{"compound": "CaSe2", "space_group": "C2/c, monoclinic", "method": "LDA", "volume [Å³/atom]": 24.1}
{"compound": "Zr3S4Te2", "space_group": "P-3m1, trigonal", "method": "r2SCAN+D3(BJ)", "remark": "doubtful", "volume [Å³/atom]": 25.3}
{"compound": "tetrataenite (NiFe)", "method": "PBEsol", "remark": "not the ground state", "volume [Å³/atom]": 10.6, "observed": "volume = 11.49 Å³/atom (diffraction)"}
{"compound": "Cs2LiCrF6", "space_group": "P-3m1, trigonal", "method": "PBEsol", "volume [Å³/atom]": 16.7}
{"compound": "Ni2CuAl6", "space_group": "Immm, orthorhombic", "method": "PBEsol", "volume [Å³/atom]": 15.1}
{"compound": "In2Te3", "space_group": "F-43m", "method": "vdW-DF-C09", "volume [Å³/atom]": 35.0, "observed": "volume = 35.18 Å³/atom (diffraction)"}
{"compound": "strontium peroxide", "space_group": "Pnma, orthorhombic", "system": "+1.6% biaxial strain in the (001) plane", "method": "r2SCAN", "volume [Å³/atom]": 17.5, "observed": "unstrained SrO2 (I4/mmm): volume = 13.76 Å³/atom (diffraction)"}
{"compound": "Cu4Zn3", "space_group": "Immm, orthorhombic", "system": "at 7.5 GPa", "method": "HISS", "volume [Å³/atom]": 12.1}
{"compound": "Os3Si", "space_group": "Fm-3m, cubic", "method": "PBEsol", "volume [Å³/atom]": 13.7}
{"compound": "Mn2PdIn", "space_group": "F-43m", "method": "PBEsol", "volume [Å³/atom]": 15.2}
{"compound": "CdZn2O3", "space_group": "P3m1", "method": "HSE06", "volume [Å³/atom]": 13.4}
{"compound": "Hg7Al", "space_group": "Fm-3m, cubic", "method": "mBEEF", "volume [Å³/atom]": 25.3}
{"compound": "NiCdF6", "space_group": "R-3, rhombohedral", "method": "PBEsol", "volume [Å³/atom]": 12.3}
{"compound": "ordered BBr1.5I1.5", "space_group": "Pm, monoclinic", "system": "at 4 GPa", "method": "BLYP+D3(BJ)", "volume [Å³/atom]": 26.6}
{"compound": "ordered SrMgSi0.5Ge0.5", "space_group": "Pmc21, orthorhombic", "method": "r2SCAN+D3(BJ)", "volume [Å³/atom]": 25.1}
{"compound": "C8H10", "space_group": "Pbca", "system": "-4.5% biaxial strain in the (100) plane", "method": "PET-OMat-S+D3(BJ) (machine-learned potential)", "remark": "doubtful: it relaxed to a cell whose proportions differ from the given one's by over 8%", "volume [Å³/atom]": 9.3, "observed": "unstrained C8H10 (Pbca): volume = 9.77 Å³/atom (150 K, diffraction)"}